{"compound": "Ti4FeAu3", "space_group": "P4/mmm", "system": "+0.75% biaxial strain in the (110) plane", "method": "SevenNet-0 (machine-learned potential)", "total energy per atom referenced to zero strain [meV/atom]": 0.690, "half-trace of the in-plane stress tensor (compression negative) [GPa]": 0.902}
{"compound": "C2H6N4Se2", "space_group": "P21/c", "system": "external pressure of 3 GPa", "method": "r2SCAN+D3(BJ)", "calculated electronic band gap [eV]": 1.3}
{"compound": "CaGeSe2", "space_group": "Fd-3m", "method": "PET-OMat-S (machine-learned potential)", "atomic volume [A^3/atom]": 25}
{"compound": "La2PdNiPb2", "space_group": "P-6m2", "method": "hybrid DFT (HSE06)", "softest optical mode frequency at q = 0 (negative if unstable) [1/cm]": 25.30}
{"compound": "In3Al2As5", "space_group": "R-3m", "method": "PET-MAD-S 1.6 (machine-learned potential)", "softest optical mode frequency at q = 0 (negative if unstable) [1/cm]": 42.60}
{"compound": "CO2", "space_group": "Pbcn", "method": "HSE06+D3", "m_e* [mₑ]": 0.71}
{"compound": "W4NiGaS8", "space_group": "F-43m", "method": "DFT (PBEsol)", "formation energy per atom [eV/atom]": -0.7}
{"compound": "VTaFe4", "space_group": "F-43m", "method": "LDA (VWN)", "remark": "doubtful", "density of electronic states g(E) within roughly 0.2 eV on either side of the Fermi level [states/eV per atom]": 1.619, "spin polarisation of the electronic states near the Fermi level [%]": -13.68, "highest spin moment of any atom [μ_B]": 1.393}
{"compound": "C24H15NF6O8S8", "space_group": "P-1", "method": "r2SCAN+D3(BJ)", "remark": "doubtful: the cell isn't fully relaxed", "atomic volume [A^3/atom]": 10}
{"compound": "metacinnabar (mercury sulfide)", "system": "under uniaxial strain of -2.4% in the [111] direction", "method": "rSCAN", "atomic volume [A^3/atom]": 26, "experiment": "unstrained HgS (F-43m): volume 25.05 Å³/atom (diffraction)"}
{"compound": "Ba3Al2O6", "space_group": "I4/mmm", "method": "MACE-MPA-0 (machine-learned potential)", "bulk modulus B [GPa]": 99}
{"compound": "Mg4Pd2GaAl", "space_group": "P-6", "method": "TPSS", "remark": "doubtful: it includes the strain energy of another functional's geometry", "energy relative to the P-6m2 ordering [meV/atom]": -1.393}
{"compound": "FeIr4Al3", "space_group": "P4/mmm", "method": "r2SCAN+rVV10", "density of electronic states g(E) within roughly 0.2 eV on either side of the Fermi level [states/eV per atom]": 0.440, "spin polarisation of the electronic states near the Fermi level [%]": -49.75, "highest spin moment of any atom [μ_B]": 3.435}
{"compound": "Mg2PtPd3", "space_group": "Cmmm", "system": "(001)-plane biaxial strain: +0.75%", "method": "hybrid DFT (HSE06)", "density of electronic states g(E) within roughly 0.2 eV on either side of the Fermi level [states/eV per atom]": 0.283, "total energy per atom referenced to zero strain [meV/atom]": 0.276, "half-trace of the in-plane stress tensor (compression negative) [GPa]": 0.520}
{"compound": "Hf3IrHg2Al3", "space_group": "P-62m", "system": "external pressure of 12 GPa", "method": "DFT (r2SCAN)", "a [Å]": 6.616, "unit-cell parameter c [Å]": 4.062, "density [g/cm3]": 13.05, "mean nearest-neighbour distance [Å]": 2.608, "Hg-site bond length averaged over the 9 nearest neighbours [Å]": 2.768}
{"compound": "CH4N2Te", "space_group": "P21/c", "method": "HSE06+D3", "mean radius of the first coordination shell around the tellurium site [Å]": 2.013}
{"compound": "Mg2AgAlS4", "space_group": "I-4", "method": "DFT (PBEsol)", "calculated electronic band gap [eV]": 2.3}
{"compound": "Cd3ZnS2Te2", "space_group": "Pm", "method": "DFT (r2SCAN)", "hole effective mass (harmonic mean over directions) [mₑ]": 0.253}
{"compound": "Ti2GaC MAX phase", "method": "DFT (r2SCAN)", "a [Å]": 3.071, "unit-cell parameter c [Å]": 13.36, "density [g/cm3]": 5.401, "mean nearest-neighbour distance [Å]": 2.288, "d_min(Ga–first shell) [Å]": 2.822, "longest Ga–neighbour distance in the first coordination sphere [Å]": 3.071, "experiment": "a = 3.07, c = 13.52 Å (MAX phase)"}
{"compound": "HfTaTi2O8", "space_group": "C2/m", "method": "PET-OMat-S (machine-learned potential)", "atomic volume [A^3/atom]": 12}
{"compound": "Mo3PtB4", "space_group": "Pmmm", "system": "under uniaxial strain of +1.5% in the [100] direction", "method": "rSCAN", "R at 589 nm [%]": 60.08, "real part of the complex refractive index at 589 nm": 3.202, "extinction coefficient k at 589 nm": 3.799, "real part of the complex refractive index at 193 nm": 2.080, "extinction coefficient k at 193 nm": 2.311}
{"compound": "VCoGe", "space_group": "Pnma", "method": "DFT (PBEsol)", "atomic volume [A^3/atom]": 12}
{"compound": "C10H10Cl2CdN6O2", "space_group": "P-1", "system": "(001)-plane biaxial strain: +1.2%", "method": "r2SCAN+D3(BJ)", "remark": "doubtful", "hole effective mass (harmonic mean over directions) [mₑ]": 2.690}
{"compound": "NbPt5Pd2", "space_group": "I4/mmm", "system": "same cell size and shape as NbPt5Cu2", "method": "WC", "density of electronic states g(E) within roughly 0.2 eV on either side of the Fermi level [states/eV per atom]": 0.840}
{"compound": "Ge2ZrF8", "space_group": "C2/m", "method": "hybrid DFT (HSE06)", "calculated smallest direct gap [eV]": 5.683}
{"compound": "In4AlN3As2", "space_group": "Cm", "system": "uniaxial ε_[010] = +2%, ε_⊥ = 0", "method": "DFT (PBEsol)", "density of electronic states g(E) within roughly 0.2 eV on either side of the Fermi level [states/eV per atom]": 0.079, "total energy per atom referenced to zero strain [meV/atom]": 3.414, "axial stress under uniaxial loading (tensile positive) [GPa]": 2.976}
{"compound": "MnTaMoIr", "space_group": "P4/nmm", "method": "DFT (PBEsol)", "net magnetic moment μ [Bohr magnetons per atom]": 0.7}
{"compound": "SrAsH", "space_group": "R3m", "method": "PBEsol+D3", "m_e* [mₑ]": 0.35}
{"compound": "Rh7Li", "space_group": "Fm-3m", "method": "GFN1-xTB (tight binding)", "Hill-averaged shear modulus G_H [GPa]": 96.96, "VRH Young's modulus [GPa]": 248.1, "second-order elastic constant C11 [GPa]": 278.5, "second-order elastic constant C12 [GPa]": 142.1, "second-order elastic constant C44 [GPa]": 122.7, "Poisson's ratio (Hill)": 0.280}
{"compound": "BaNa2HfSe4", "space_group": "I-42m", "method": "LMBJ", "calculated smallest direct gap [eV]": 3.153}
{"compound": "CaNiPt3S5O3", "space_group": "Cm", "method": "PET-OMat-S (machine-learned potential)", "remark": "not the ground state", "atomic volume [A^3/atom]": 19}
{"compound": "V5RhCd2", "space_group": "P-4m2", "method": "MACE-MPA-0 (machine-learned potential)", "second-order elastic constant C44 [GPa]": 10.07, "Poisson's ratio (Hill)": 0.410}